DFT results

We ran DD-RSH-CAM on SbI3Br2Cl6 (P-1) (at 4.5 GPa) and found that its theoretical minimum direct energy gap is 2.366 eV.
We ran ωB97X on HgGaSbTe (R3m) and found that its theoretical minimum direct energy gap is 3.890 eV.
When Mg2CdP2 (P3m1) (in the Mg2ZnP2 lattice) is calculated with DFT-LDA, the theoretical minimum direct energy gap is 1.283 eV.
When RbH2I (Pmmn) is calculated with DD-r2SCANH, the theoretical minimum direct energy gap is 7.377 eV.
When ZnAsS3 (C2/m) ((001) in-plane biaxial strain of +1%) is calculated with DD-r2SCANH, the theoretical minimum direct energy gap is 3.143 eV.
We ran DFT (PBEsol) on MgB2SiO6 (R-3) and found that its theoretical minimum direct energy gap is 5.969 eV.
We ran DSH on Na3Sr3AsSb2 (P-62m) and found that its theoretical minimum direct energy gap is 1.863 eV.
We ran HSE06+D3(BJ) on GaTe (Fmm2) and found that its theoretical minimum direct energy gap is 1.507 eV. Experiment gives GaTe (P63/mmc) a smallest direct gap of 1.45 eV (film, optical transmission).
When Mg4ZnO5 (Immm) (pressurized to 6 GPa) is calculated with B3LYP, the theoretical minimum direct energy gap is 6.187 eV.
We ran DD-RSH-CAM on CsRbCaFI3 (Imm2) and found that its theoretical minimum direct energy gap is 6.142 eV.
We ran DFT (r2SCAN) on YGaO3 (Pcca) and found that its theoretical minimum direct energy gap is 4.255 eV.
When AgCd2BO4 (I-42m) (in the AgZn2BO4 lattice) is calculated with DFT (PBEsol) (remark: doubtful: the gap is so narrow that the bands may be crossed or inverted), the theoretical minimum direct energy gap is 0.926 eV.
We ran GW (G0W0@PBEsol) on ZnO (P42/mnm) and found that its theoretical minimum direct energy gap is 2.179 eV. In experiments on ZnO (hexagonal, P63mc), the band gap is 3.3 eV.
When GaAlN2 (Cm) is calculated with hybrid DFT (HSE06), the theoretical minimum direct energy gap is 4.279 eV.
When InGa3P2Sb2 (P-4m2) ((001) in-plane biaxial strain of -3%) is calculated with hybrid DFT (HSE06), the theoretical minimum direct energy gap is 0.794 eV, the E_strained − E_unstrained is 16.20 meV per atom and the mean biaxial stress (tension positive) is -3.475 GPa.
When Ag2SnSeTe2 (Cmc21) is calculated with BLYP (remark: doubtful: the gap is so narrow that the bands may be crossed or inverted), the theoretical minimum direct energy gap is 0.078 eV.
When InAl4SbAs4 (R3m) is calculated with HSEsol+SOC, the theoretical minimum direct energy gap is 1.182 eV.
When ScAgCr2O8 (I-4m2) (pressurized to 7.5 GPa) is calculated with hybrid DFT (HSE06), the theoretical minimum direct energy gap is 1.392 eV.
When CdS (R3m) is calculated with GW (G0W0@r2SCAN), the theoretical minimum direct energy gap is 2.285 eV. Measurements on CdS (P63mc) find a band gap of 2.5 eV.
We ran DFT (PBEsol) on GaAs (+1.5% [001] uniaxial strain) and found that its theoretical minimum direct energy gap is 0.331 eV. When unstrained GaAs (zincblende, F-43m) is measured, the band gap is 1.4 eV.
When Sc2SSe2 (C2/m) is calculated with DFT-LDA, the theoretical minimum direct energy gap is 1.166 eV.
When ScNbO4 (C2/m) ((001) in-plane biaxial strain of +2.4%) is calculated with hybrid DFT (HSE06), the theoretical minimum direct energy gap is 5.323 eV, the E_strained − E_unstrained is 16.71 meV per atom and the mean biaxial stress (tension positive) is 7.761 GPa. Measurements on unstrained ScNbO4 (monoclinic wolframite-type, P2/c) find a band gap of 4.8 eV (powder, UV-vis diffuse reflectance).
When beta-Ge3N4 (P63/m) is calculated with hybrid DFT (HSE06), the theoretical minimum direct energy gap is 3.764 eV.
We ran r2SCAN+D3(BJ) on BiSeCl (R3m) and found that its theoretical minimum direct energy gap is 1.663 eV.